First-principles data

In experiments on NaMgF3 (Pnma), the volume is 11.15 Å³/atom (50 K, diffraction). According to r2SCAN+rVV10, NaMgF₃ (sodium magnesium fluoride) [#62] has a volume of 11 Å³/atom.
Experiment gives LiNbO3 (R-3c) a volume of 10.29 Å³/atom (diffraction). According to SevenNet-0 (machine-learned potential), paraelectric LN has a volume of 11 Å³/atom.
According to PBEsol, GaLu₃O₆ [#146] has a volume of 12 Å³/atom.
According to PET-OMAD-S (machine-learned potential), AsNb₂P [#44] has a volume of 16 Å³/atom.
At the LDA level, GeLaMn₂ [#166] shows a volume of 18 Å³/atom.
Measurements on LaVO4 (P21/c) find a volume of 13.90 Å³/atom (293 K, diffraction). At the PET-MAD-S 1.6+D3(BJ) (machine-learned potential) level, tetragonal lanthanum vanadate [#141] shows a volume of 15 Å³/atom.
According to r²SCAN, Sc3AlN4 [R-3m] has a volume of 11 Å³/atom.
According to PBEsol, Cd₃SeTe₂ [#44] has a volume of 32 Å³/atom.
At the r²SCAN level, C₂NTaZr₂ [#139] shows a volume of 12 Å³/atom.
According to PBEsol, TiMoSi2 [P-6m2] has a volume of 15 Å³/atom.
At the PBEsol level, tetragonal perovskite LaLiO₆Ti₂ shows a volume of 11 Å³/atom.
At the PBEsol level, HfN₂Ti [#187] shows a volume of 10 Å³/atom.
At the PBEsol level, AgCl₆InK₂ [#225] shows a volume of 27 Å³/atom.
At the PET-OMat-S (machine-learned potential) level, Hf5ZrN8 [I-4] shows a volume of 16 Å³/atom.
Measurements on SrSe (Fm-3m) find a volume of 30.23 Å³/atom (diffraction). According to PBE, rock-salt strontium selenide has a volume of 31 Å³/atom.
According to MACE-MPA-0 (machine-learned potential), Li₄O₃S [#156] has a volume of 10 Å³/atom.